With r²SCAN, we obtain for calcium oxide in Pm3̄m (remark: without LO-TO splitting) a highest optical phonon frequency at Γ of 153 cm^-1. As measured, CaO (Fm-3m) has a highest zone-centre phonon of 295 cm⁻¹ (infrared dielectric response).
Calculations on ordered Cd₀.₇₅Hg₀.₂₅Se₀.₂₅Te₀.₇₅ in R3m with r²SCAN yield an enthalpy of formation of -0.50 eV per atom.
Calculations on Nb2Te in P4/nmm with r2SCAN+rVV10 (remark: doubtful: it includes the strain energy of another functional's geometry) yield an enthalpy of formation of -0.34 eV per atom.
Calculations on InGaS2 in P21/m (+0.8% biaxial strain in the (010) plane) with HSE06 yield a softest optical mode frequency at q = 0 (negative if unstable) of 36.72 cm^-1.
With AM05, we obtain for MoNb₄C₂N₃ in P6̄m2 a calculated E_gap of 0.00 eV.
Calculations on Ga₂AsBi in R3m (lattice parameters set to Ga₂AsSb values) with revTPSS yield a D(E) averaged from about 0.2 eV below to about 0.2 eV above EF of 0.086 states/eV per atom.
Calculations on Zn₃Hg₂MgS₆ in Cm with PBEsol yield an electron band mass of 0.14 m₀.
Calculations on Mg2CdZnSe4 in P-4m2 (-1% biaxial strain in the (110) plane) with r²SCAN yield a static dielectric constant κ of 8.1.
Calculations on GaPtGe in F4̄3m with HSE06 (remark: doubtful: it includes the strain energy of another functional's geometry) yield an enthalpy of formation of -0.57 eV per atom.
Calculations on ordered Cd₀.₂Mg₀.₈O in I4̄m2 with PBEsol yield a theoretical density of 3.786 g/cm³, an average nearest-neighbor distance ⟨dNN⟩ of 2.001 angstrom, a length of lattice vector a of 3.295 angstrom and a ⟨dNN⟩ (Mg site, 4-fold coordination) of 1.984 angstrom.
With PBEsol+DMFT, we obtain for CoTi₃ in Immm a largest persistent d-electron local moment in the paramagnet of 0.204 μ_B, a largest instantaneous d-shell magnetic moment of 1.666 μ_B and a quasiparticle mass enhancement of 1.267.
Calculations on TiPd2In in Fm-3m with PET-OMAD-S (machine-learned potential) yield an atomic volume of 16.1 Å3/atom.